DFT results

Compound & Symmetry & System & Functional & Remark & Result & observed \\
\hline
NbTiSr$_2$O$_6$ & P4/mmm & (100) in-plane biaxial strain of +2.4%, no out-of-plane cell relaxation & LAK & - & N(E) within ~0.2 eV of E$_F$ 0.243 states/eV per atom & - \\
NiPd$_2$PtGe$_4$ & Pm & - & PET-OMat-S (machine-learned potential) & - & formation energy per atom -0.4 eV/atom & - \\
Al$_2$GaScN$_4$ & P4mm & uniaxial [100] strain of -2% & DFT (r2SCAN) & - & computed direct band gap 1.109 eV & - \\
tungstic oxide & P2$_1$/c & - & DFT-PBEsol & - & cell volume per atom 14 Å3/atom & WO3 (P4/nmm): volume 13.83 Å³/atom (diffraction) \\
HfCo$_2$Si$_2$ & I4/mmm & (001) in-plane biaxial strain of +0.8% & DFT-PBEsol & - & cell volume per atom 13 Å3/atom & - \\
Ge$_2$Sc$_2$Te$_5$ & P$\bar{3}$m1 & uniaxial [0001] strain of +1.5% & DFT (LDA) & - & applied uniaxial stress (σ > 0 for tension) 0.785 GPa & - \\
ZrTiPb$_2$O$_6$ & P4/mmm & at 4.5 gigapascals & DFT (LDA) & doubtful & m$_e$* 0.72 mₑ & - \\
Sn$_2$TiZrTe$_8$ & P2/m & - & PBE+D3(BJ) & - & d$_{min}$(Ti–first shell) 2.745 Å; longest Ti–neighbour distance in the first coordination sphere 2.779 Å & - \\
ordered GeS$_{0.5}$Se$_{0.5}$ & - & two-dimensional crystal, +2.4% in-plane biaxial strain & DFT-PBEsol & - & energy relative to the unstrained structure 8.214 meV per atom; avg. in-plane σ$_{2D}$ (tension > 0) 1.384 N/m & - \\
TaW3Si3Ge & Pmm2 & -2.4% biaxial strain in the (100) plane & DFT-PBEsol & - & longest Ta–neighbour distance in the first coordination sphere 2.918 Å; lattice strain perpendicular to the (100) planes 2.768 % & - \\
ordered SnS$_{0.75}$Se$_{0.25}$ & Cmmm & (001) in-plane biaxial strain of +0.75% & DFT (LDA) & - & energy relative to the unstrained structure 0.984 meV per atom; ⟨σ$_∥$⟩ (tension positive) 0.876 GPa & - \\
ordered In$_{0.5}$Al$_{0.5}$ & Cmmm & - & DFT (r2SCAN) & - & N(E) within ~0.2 eV of E$_F$ 0.394 states/eV per atom; average Fermi velocity 14.80 10⁵ m/s & - \\